DFT results

Calculations on Nb1 W1 (Imma, orthorhombic) with r²SCAN+rVV10 yield a volume of 16.6 Å³/atom.

Calculations on Cd6Zn2SSe7 (P3m1) (+3% biaxial strain in the (0001) plane) with PBEsol yield a volume of 27.1 Å³/atom.

Calculations on Ba2 Cl1 Cu1 O2 (R-3m, rhombohedral) with HSE06 yield a volume of 25.1 Å³/atom. Experimentally, Ba2 Cl1 Cu1 O2 (R-3m) has a volume of 24.99 Å³/atom (diffraction).

With HSE12s, we obtain for TaNbMo10 (C2/m) a volume of 15.7 Å³/atom.

With PBEsol, we obtain for orthorhombic barium disilicide (-3% uniaxial deformation along [010]) a volume of 27.4 Å³/atom. When unstrained BaSi2 (Pnma) is measured, the volume is 29.03 Å³/atom (diffraction).

With HSE06, we obtain for N3 Ti2 W2 (I4/mmm, tetragonal) a volume of 10.5 Å³/atom.

Calculations on Ge1 Mo1 Si1 (F222, orthorhombic) with r2SCAN yield a volume of 14.2 Å³/atom.

With r2SCAN, we obtain for MgGa2As2O7 (R32) a volume of 13.6 Å³/atom.

With r2SCAN, we obtain for Cd3 S1 Se2 (Cc, monoclinic) a volume of 27.6 Å³/atom.

With PBEsol, we obtain for Ge1 O6 Se1 Sr1 (P312, trigonal) a volume of 12.6 Å³/atom.

Calculations on ScAlO3 (P21/m) with r2SCAN yield a volume of 11.9 Å³/atom. Experiment gives ScAlO3 (Pnma) a volume of 9.30 Å³/atom (293 K, diffraction).

With r2SCAN, we obtain for Hg1 K1 Rb1 Se1 (I-4m2, tetragonal) a volume of 33.4 Å³/atom.

Calculations on Rh4Au (I4/m) with HSE06 yield a volume of 14.3 Å³/atom.

With r2SCAN, we obtain for C2 N2 Ta1 Zr3 (R-3m, rhombohedral) (biaxial ε∥ = +1.5%, (0001) plane) a volume of 12.3 Å³/atom.

Calculations on P1 Sb1 Y2 (P4/mmm, tetragonal) with TM yield a volume of 25.8 Å³/atom.

Calculations on Cu1 Hg1 Li1 S4 Sn1 (I-4, tetragonal) with r²SCAN+SOC yield a volume of 22.0 Å³/atom.

With PBEsol, we obtain for sodium tantalate (R3c, rhombohedral) a volume of 11.9 Å³/atom. Measurements on NaTaO3 (Pnma) find a volume of 12.54 Å³/atom (diffraction).

Calculations on Cd1 Cu2 S4 Ti1 (I-42m, tetragonal) with r²SCAN+rVV10 yield a volume of 19.9 Å³/atom.

Calculations on aluminum niobate (F-43m, cubic) with PBEsol yield a volume of 23.7 Å³/atom.

Calculations on Cr1 Ir1 Te1 (Cmcm, orthorhombic) with HSE06+D3(BJ) yield a volume of 18.4 Å³/atom.

Calculations on strontium thioaluminate (I422, tetragonal) (biaxial ε∥ = -1.6%, (110) plane) with PBEsol yield a volume of 22.3 Å³/atom.

Calculations on Al5 Co2 (C2/m, monoclinic) with rVV10 yield a volume of 13.4 Å³/atom. Measurements on Al5 Co2 (P63/mmc) find a volume of 13.67 Å³/atom (diffraction).

With PET-MAD-S 1.6 (machine-learned potential), we obtain for K2NaLiTe2 (P-4m2) a volume of 32.3 Å³/atom.

With rev-vdW-DF2, we obtain for L12 VRh3 (+0.75% uniaxial deformation along [111]) a volume of 13.6 Å³/atom. In experiments on unstrained VRh3 (Pm-3m), the volume is 13.66 Å³/atom (diffraction).

With PBEsol, we obtain for Hg6 S5 Se1 (P3m1, trigonal) a volume of 25.9 Å³/atom.

With SevenNet-0+D3(BJ) (machine-learned potential), we obtain for yttrium scandate (Imma, orthorhombic) (under 5 GPa pressure) a volume of 12.2 Å³/atom.

With r²SCAN+rVV10, we obtain for molybdenum dinitride (P63/mmc, hexagonal) a volume of 9.4 Å³/atom.

With PET-OMAD-S (machine-learned potential), we obtain for Ti1 W3 (P4/mmm, tetragonal) a volume of 15.5 Å³/atom.

With OFR2, we obtain for Ta1 W4 (R-3m, rhombohedral) a volume of 16.1 Å³/atom.

Calculations on Hf4Au4In3Ga (P-43m) with r2SCAN yield a volume of 21.6 Å³/atom.

With mBEEF, we obtain for full-Heusler TiMn2Si (remark: doubtful) a volume of 11.7 Å³/atom.

Calculations on Co1 Ga5 Y1 (P4/mmm, tetragonal) with r2SCAN yield a volume of 16.9 Å³/atom.